Task: estimate the PBE+U result for EuIrIn (Pnma).
Answer: enthalpy of formation -0.41 eV/atom

Task: estimate the PBEsol result for a 2D slab of Cu2WS4.
Answer: average electron effective mass 1.27 m_0

Task: estimate the PBEsol result for HfZrO4 (P4/mmm) (remark: doubtful).
Answer: average electron effective mass 0.80 m_0

Task: estimate the PBEsol result for BaFe2P2Cl2 (C2/m) (remark: doubtful).
Answer: near-Fermi-level density of states (DOS, window half-width ≈ 0.2 eV) 0.368 states/eV per atom and spin polarization near EF 33.09 %

Task: estimate the r²SCAN result for a 2D slab of Sb2SeTe2 (ε_biax = +2.25% in plane).
Answer: direction-averaged hole mass mh (harmonic mean) 0.660 m_0

Q: What does WC give for sphalerite (ZnS) (uniaxial strain ε = +1% along [110])?
A: The volume per atom is 19.7 A^3/atom.
When unstrained ZnS (F-43m) is measured, the volume is 19.78 Å³/atom (diffraction).

Task: estimate the PBEsol result for Ca2Si2Se3Te3 (Cm).
Answer: mean Si-site bond distance (CN = 6) 2.804 Å

Task: estimate the PBEsol result for Si3Ge2Sn (P3m1) (biaxial ε∥ = +2.4%, (10-10) plane).
Answer: near-Fermi-level density of states (DOS, window half-width ≈ 0.2 eV) 0.113 states/eV per atom, energy difference ΔE with respect to the unstrained lattice 10.90 meV per atom and ⟨σ∥⟩ (tension positive) 3.194 GPa